Computed values

PET-OMat-S (machine-learned potential) gives Ni₄Pt₂Co₂Si₃Ge (space group I4mm) a bulk modulus B of 194 GPa.
SevenNet-l3i5 (machine-learned potential) gives Mn₄Sr₂Si₃Ge (space group Amm2) (remark: doubtful: it relaxed to a cell whose proportions differ from the given one's by over 8%) a bulk modulus B of 60 GPa.
PET-MAD-S 1.6 (machine-learned potential) predicts that Pt₃Ru₄ (space group I4/mmm) has a bulk modulus B of 265 GPa.
PBEsol gives Ga₂AuPd₂ (space group P4/mbm) a bulk modulus B of 160 GPa.
SevenNet-l3i5 (machine-learned potential) predicts that Ca3MgO8 (space group R-3) has a bulk modulus B of 81 GPa.
When Se (P3121) is measured, the bulk modulus is 9.097 GPa. r2SCAN+D3(BJ) predicts that Se (space group C2/c) (remark: doubtful: it relaxed to a cell whose proportions differ from the given one's by over 8%) has a bulk modulus B of 14 GPa.
rVV10 predicts that LaH₂Cl (space group R3̄m) has a bulk modulus B of 37 GPa.
PET-OMat-S (machine-learned potential) gives Ni₂Co (space group P3̄m1) a bulk modulus B of 194 GPa.
PBEsol gives Na₂FrP (space group Pmmn) a bulk modulus B of 16 GPa.
MACE-MPA-0 (machine-learned potential) predicts that FeTi₅N₆ (space group C2/m) (remark: not the ground state) has a bulk modulus B of 195 GPa.
PET-OMAD-S (machine-learned potential) gives Sn3SiGe (space group R3m) a bulk modulus B of 49 GPa.
PET-OMat-S (machine-learned potential) predicts that Sn₂Cd₂Ag₃CuSe₈ (space group C2) has a bulk modulus B of 46 GPa.
PET-OMat-S (machine-learned potential) gives Ni₂MnW (space group I4/mmm) a bulk modulus B of 192 GPa.
HSE06 gives spinel Al₂CdO₄ (space group Fd3̄m) a bulk modulus B of 197 GPa.
PBEsol gives M-YTaO4 (space group C2/c) a bulk modulus B of 164 GPa.
PET-MAD-S 1.6 (machine-learned potential) predicts that GaZnMg (space group C2/m) has a bulk modulus B of 63 GPa.
PET-OMat-S (machine-learned potential) gives AlPt₃Fe₂ (space group Cmmm) a bulk modulus B of 149 GPa.
PBEsol gives Ti₃Ta₄HfSi₄ (space group Amm2) a bulk modulus B of 186 GPa.
SevenNet-0 (machine-learned potential) predicts that SiC₃O₈ (space group C2) has a bulk modulus B of 81 GPa.
Experimentally, ZrS2 (P-3m1) has a bulk modulus of 32.7 GPa (powder, synchrotron XRD without pressure medium). PBEsol gives ZrS₂ (space group Fd3̄m) a bulk modulus B of 42 GPa.
r²SCAN predicts that Co₃Ir₆Sc₂Zr (space group C2/m) has a bulk modulus B of 209 GPa.
MACE-MPA-0 (machine-learned potential) gives HgCd₂Mg₂S₅ (space group Cm) a bulk modulus B of 52 GPa.
PET-OMat-S (machine-learned potential) gives RhIrW₂ (space group P4/mmm) a bulk modulus B of 307 GPa.
PBEsol gives Al₂NiNb (space group I4̄m2) a bulk modulus B of 152 GPa.
PBEsol predicts that In5N2As2Sb (space group Cm) has a bulk modulus B of 70 GPa.
Stillinger-Weber (force field) gives Zn₃CdSe₃Te (space group R3m) a bulk modulus B of 65 GPa.
PBEsol predicts that Mo₂NbC₃ (space group P6̄2c) has a bulk modulus B of 342 GPa.
PET-OMat-S (machine-learned potential) gives AgCu₃P₄Se₄ (space group Pm) a bulk modulus B of 63 GPa.
SevenNet-l3i5 (machine-learned potential) gives Sc2AlSi2 (space group P4/mbm) a bulk modulus B of 94 GPa.
PET-OMat-S (machine-learned potential) predicts that Pt₃NiV₆ (space group Amm2) has a bulk modulus B of 213 GPa.
SevenNet-0 (machine-learned potential) gives Co6BSi2 (space group P-62m) (remark: doubtful: it relaxed to a cell whose proportions differ from the given one's by over 8%) a bulk modulus B of 233 GPa.
r²SCAN gives AlCoMnB₂ (space group Amm2) a bulk modulus B of 235 GPa.